Cs3MnF5 in P4/mmm was studied in r²SCAN+U, where its crystal density equals 4.72 g/cm3 and its energy above the lowest-energy combination of other phases equals 3 meV/atom. BaCdSb in C2/m was studied in r2SCAN, where its ΔEf equals -0.89 eV/atom. LiGaO2 in Pna21 was studied in r2SCAN, where its average volume per atom equals 10.7 Å3/atom. In experiments on LiGaO2 (Pna21), the volume is 10.75 Å³/atom (diffraction). Within r2SCAN, YbPt2Si2 in P4/nmm is found to have a crystal density of 12.05 g/cm3, an energy above the lowest-energy combination of other phases of -73 meV/atom, an energy of cohesion of 5.63 eV/atom and a DOS at the Fermi level of 0.64 per eV per atom. Within r2SCAN, Li9Sn2Si in P3m1 is found to have a crystal density of 2.73 g/cm3, an energy above the lowest-energy combination of other phases of 28 meV/atom, an energy of cohesion of 2.47 eV/atom and a DOS at the Fermi level of 0.15 per eV per atom. Within HSE06, Na3VO4 in I-42m is found to have a calculated direct band gap of 5.76 eV. Within r2SCAN, V2Rh3Ir3 in R-3m is found to have an average volume per atom of 13.6 Å3/atom. TlYTe2 in P-3m1 was studied in r²SCAN+rVV10, where its modulus of rigidity (G) equals 19.3 GPa and its Young modulus equals 48.9 GPa. CsCuSe in P63/mmc (gap: HSE06, wavelength: 589, thickness: 500) was studied in r²SCAN with independent particles and HSE06's gap, at long wavelengths, where its static refractive index in the independent-particle approximation equals 2.40 and its static birefringence Δn (IPA) equals 0.397. Within r2SCAN, CoFe3O6 in R-3 is found to have an average volume per atom of 9.6 Å3/atom. Within PBE, NaErO2 in C2/c is found to have an average volume per atom of 13.6 Å3/atom. Experiment gives it a volume of 13.46 Å³/atom (diffraction). Within r2SCAN, FeAu(CN)3 in P-1 is found to have a total magnetic moment per atom of 0.00 μB/atom.